LuBi2O4Cl (P4/mmm): calculated and measured properties

Lattice constant a
- calculated, GGA-PBE: 3.855 Å
- calculated, GGA-PBEsol: 3.817 Å
- calculated, HSE: 3.827 Å
- experiment: 3.823 Å (diffraction)

Volume
- calculated, PBEsol+D3(BJ)+U: 15.54 Å³/atom
- calculated, GGA-PBEsol: 16.05 Å³/atom
- calculated, HSE: 16.44 Å³/atom
- calculated, PET-MAD-S 1.6 (machine-learned potential): 16.38 Å³/atom
- calculated, PET-OMat-S+D3(BJ) (machine-learned potential): 16.17 Å³/atom
- calculated, GGA-PBE: 16.99 Å³/atom
- calculated, DFT-LDA: 15.44 Å³/atom
- calculated, PBE+U: 16.97 Å³/atom
- calculated, r2SCAN+D4: 16.21 Å³/atom
- calculated, rev-vdW-DF2: 16.48 Å³/atom
- calculated, r2SCAN+rVV10: 16.11 Å³/atom
- calculated, r²SCAN: 16.41 Å³/atom
- calculated, PBEsol+D3: 15.74 Å³/atom
- calculated, MACE-MPA-0 (machine-learned potential): 16.86 Å³/atom
- experiment: 16.18 Å³/atom (diffraction)

Lattice constant c
- calculated, HSE: 8.978 Å
- calculated, GGA-PBE: 9.041 Å
- calculated, GGA-PBEsol: 8.805 Å
- experiment: 8.856 Å (diffraction)